First-principles data

Q: What does HSE give for Zn6Hg2SeSTe6 (Cm, No. 8)?
A: The formation energy is -0.54 eV/atom.

Task: estimate the GGA-PBEsol result for TaTi2ZrGe2 (P4mm, No. 99).
Answer: elastic constant C33 312.7 GPa, elastic constant C44 87.29 GPa, Poisson's ratio (Hill average) 0.302, longitudinal speed of sound in a polycrystal 5.462 km/s, transverse speed of sound in a polycrystal 2.911 km/s and elastic Debye temperature 379.1 K

Task: estimate the GGA-PBEsol result for Hf3Sc2YC3N3 (Cm, No. 8).
Answer: density of states within about 0.4 eV of the Fermi level 0.136 states/eV per atom and energy of mixing from YSc2Hf3N6 and YSc2Hf3C6 in the C2/m structure -90.91 meV/atom

Task: estimate the r²SCAN result for SnSi3 (P1).
Answer: lattice constant a 4.040 Å, lattice constant b 6.987 Å and lattice constant c 7.020 Å

Q: What does r²SCAN give for a thin film exposing the (10-10) face of PdCo (film thickness ~9 Å, {211}-oriented with respect to the parent cubic axes, Ir in place of the outermost Pd)?
A: The work function is 4.90 eV.

Task: estimate the GGA-PBEsol result for the (110) surface of Au3Ag2 (P4/m) (18.0 Å film).
Answer: density of states within about 0.2 eV of the Fermi level 0.260 states/eV per atom

Task: estimate the PBEsol+DMFT result for PtMnGe (11-20) (P-6m2, No. 187) (4.2-Å-thick slab).
Answer: largest lasting moment of a d shell in the paramagnet 3.857 μB and largest instantaneous moment of a d shell 3.960 μB

Q: What does GGA-PBEsol give for a neutral Hf-on-Ti antisite defect (site 1 of 4) in NbTi4HfN6 (P3m1, No. 156) (48-atom cell, chemical potentials of the pure elements)?
A: The formation energy is 0.27 eV.

Task: estimate the optB88-vdW result for Heusler SnPd2Hf (1 1 0) (Fm-3m, No. 225) (11.5-Å-thick slab) (remark: doubtful: it includes the strain energy of another functional's geometry).
Answer: surface energy 1.34 J/m2

Task: estimate the r2SCAN+D3(BJ)-ATM result for Ti2Ga2O7 (0 1 0) (P2_1/c, No. 14) (9.8-Å-thick slab).
Answer: surface energy 1.10 J/m2

Q: What does r²SCAN give for a Co atom occupying a Ge lattice site in CaIrO3-type magnesium metagermanate (1 out of 6) (remark: doubtful: the cell isn't fully relaxed)?
A: The calculated widest gap near the Fermi level is 0.919 eV and the calculated gap between filled and empty levels is 0.675 eV.
As measured, undoped MgGeO3 (Pbca) has an optical gap of 5.68 eV (polycrystal, 295 K, diffuse reflectance).

Q: What does HSE give for a neutral Sr-on-Pb antisite defect in Pb6YSr (Fm-3m, No. 225) (cell size N_atoms = 32)?
A: The density of states within about 0.4 eV of the Fermi level is 0.399 states/eV per atom.

Q: What does r²SCAN give for PtCo4Rh2 (11-20) (R3m, No. 160) (6.5-Å-thick slab)?
A: The density of states within about 0.2 eV of the Fermi level is 0.875 states/eV per atom, the spin polarisation near the Fermi level is -53.01 % and the largest spin moment on one atom is 2.173 μB.

Q: What does r²SCAN give for MnP-type IrSi (Pnma)?
A: The volume is 14.1 Å³/atom.
When IrSi (Pnma) is measured, the volume is 13.99 Å³/atom (diffraction).

Q: What does r2SCAN+SOC give for TiZrGe (I4/mmm, No. 139)?
A: The volume is 18.1 Å³/atom.

Q: What does r²SCAN give for PbCa (1 1 0) (P4/mmm, No. 123) (10.1-Å-thick slab)?
A: The surface energy is 0.50 J/m2.